divanadium carbide (V₂C) in R3̄m was studied in PBEsol (remark: doubtful: the cell is unstable against strain in DFT), where its elastic constant C11 equals 362.4 GPa, its elastic constant C12 equals 114.0 GPa, its elastic constant C13 equals 156.0 GPa, its elastic constant C33 equals 337.7 GPa and its elastic constant C44 equals -92.04 GPa. Within WC, Al₃GaS₄Te₂ in Cm is found to have a mixing energy relative to Ga₂S₂Te and Al₂S₂Te in the I41md structure of -0.121 meV atom⁻¹. Fe5Ga in Cmmm was studied in PBEsol, where its v_L (polycrystal) equals 5.783 km s⁻¹, its v_t (polycrystal) equals 2.998 km s⁻¹ and its Debye temperature from elastic constants equals 445.1 K. Zr2HfN in Immm was studied in PBEsol, where its electronic density of states near the Fermi level (within about 0.2 eV) equals 0.569 states/eV per atom, its Fermi velocity averaged over the Fermi surface equals 3.762 10⁵ m/s, its arithmetic mean of the Voigt and Reuss shear moduli equals 54.65 GPa, its E_VRH equals 145.8 GPa, its Drude plasma energy ħω_p averaged over directions equals 3.902 eV and its orientationally averaged ρλ figure of merit equals 14.06 10⁻¹⁶ Ω m². MgScTi in P4/nmm (in the MgScZr lattice) was studied in r²SCAN, where its average nearest-neighbour interatomic distance equals 3.091 Å and its average distance from the Ti site to its 12 nearest neighbors equals 3.091 Å. Within HSE06, ZrIrBi in F-43m is found to have a theoretical lowest direct band-gap energy E_dir of 0.921 eV. Within HSE06, magnesium molybdate (MgMoO₄) in I4₁/amd is found to have a theoretical lowest direct band-gap energy E_dir of 5.197 eV. Experimentally, MgMoO4 (C2/m) has an optical gap of 4.97 eV (the energy at which the edge's Urbach tails converge, from 100 to 500 K, by optical absorption, on a single crystal). Within mTASK, Ge3S5Te in P31m is found to have an electron effective mass m* of 0.37 m0. zinc silicon nitride (ZnSiN₂) in I4̄2d (external pressure of 15 GPa) was studied in r²SCAN, where its ε(0) equals 8.4. CHfNTi in I4₁md was studied in HSE06, where its formation energy from the elements equals -1.43 eV atom⁻¹. Rb2Cu2HfS4 in C222 (+3% uniaxial strain along [001]) was studied in PET-MAD-S 1.6 (machine-learned potential), where its elastic strain energy equals 4.453 meV atom⁻¹ and its axial stress under uniaxial loading (tensile positive) equals 1.945 GPa. Within r²SCAN, NaBiSSe in R3m (remark: doubtful) is found to have a directionally averaged hole effective mass (harmonic mean) of 0.786 m0. Within AM05, K2Na2MgZn3P4 in Fmm2 is found to have a mixing energy relative to KNaMg₂P₂ and KNaZn₂P₂ in the P4mm structure of 0.613 meV atom⁻¹. Within LDA, Mg2CdHgZnTe5 in Cm is found to have a directionally averaged hole effective mass (harmonic mean) of 0.203 m0. As₂B₃Sb in P3m1 was studied in PBEsol, where its V/N equals 15.1 Å^3/atom. Pb4SnSTe4 in R-3m (+1% biaxial strain in the (10-10) plane) was studied in PBEsol (remark: without LO-TO splitting), where its highest phonon wavenumber at q = 0 (without LO–TO splitting) equals 180 cm⁻¹. Sr2SeTe in P4/mmm was studied in RPA@r2SCAN, where its formation energy from the elements equals -2.16 eV atom⁻¹. Within HSE06, Ga₂Pd in Fm3̄m is found to have a V/N of 17.4 Å^3/atom. AsBe₂K₂P in P6̄m2 was studied in rSCAN, where its directionally averaged hole effective mass (harmonic mean) equals 0.365 m0. KNaSi₂Tl₂ in P4mm was studied in PET-OMat-S (machine-learned potential), where its formation energy from the elements equals 0.20 eV atom⁻¹. Within r²SCAN, FeCo2Ga in Fm-3m (+1.5% uniaxial strain along [111]) is found to have an a-axis lattice constant of 5.688 Å, a crystallographic density D_x of 8.788 g/cm3, an average nearest-neighbour interatomic distance of 2.453 Å, a shortest Fe nearest-neighbour distance of 2.453 Å, a longest center-to-vertex distance in the Fe coordination polyhedron of 2.494 Å and a mean lateral strain ε_lat of -0.306 %. Experiment gives unstrained FeCo2Ga (Fm-3m) a = 5.751 Å (powder X-ray diffraction). CoMoRu₂ in P4/mmm was studied in PET-OMat-S (machine-learned potential) (remark: without LO-TO splitting), where its highest phonon wavenumber at q = 0 (without LO–TO splitting) equals 191 cm⁻¹. Within optB88-vdW, antiperovskite Ba3SnO in Pm-3m is found to have a V/N of 33.2 Å^3/atom. Measurements on it find a volume of 32.34 Å³/atom (diffraction). Within PET-OMAD-S (machine-learned potential), Cd2Zn2S3Se in Amm2 is found to have a bulk modulus B of 65 GPa. Al₂Mn in P4/mmm (in the MnGa₂ lattice) was studied in PBEsol (remark: without LO-TO splitting), where its highest phonon wavenumber at q = 0 (without LO–TO splitting) equals 412 cm⁻¹. Within r²SCAN, Heusler Co2MnGa in Fm-3m (+2% biaxial strain in the (111) plane) is found to have a minimum optical phonon frequency ω_min at the Γ point (imaginary modes negative) of 199.1 cm⁻¹. CN₃Nb₄ in Pm was studied in HSE06, where its formation energy from the elements equals -0.82 eV atom⁻¹. GeSi₃ in R3̄ (+1% (0001) biaxial strain) was studied in PBEsol, where its V/N equals 18.9 Å^3/atom. Within sX-LDA, zinc-blende beryllium sulfide (+2% (110) biaxial strain) is found to have a theoretical band-gap energy of 3.46 eV. Measurements on unstrained BeS (F-43m) find a band gap of 5.5 eV. Within rev-vdW-DF2, 3R-molybdenum disulfide (uniaxial strain ε = +1% along [0001]) (remark: without LO-TO splitting) is found to have a highest phonon wavenumber at q = 0 (without LO–TO splitting) of 457 cm⁻¹. Measurements on unstrained MoS2 (P63/mmc) find a highest zone-centre phonon of 470 cm⁻¹ (300 K, infrared reflectivity). SiCl3 in R-3 was studied in r2SCAN+D3(BJ), where its minimum optical phonon frequency ω_min at the Γ point (imaginary modes negative) equals 36.13 cm⁻¹. AsBr₆CsLi₂ in R3̄ was studied in PET-MAD-S 1.6 (machine-learned potential), where its formation energy from the elements equals -1.42 eV atom⁻¹.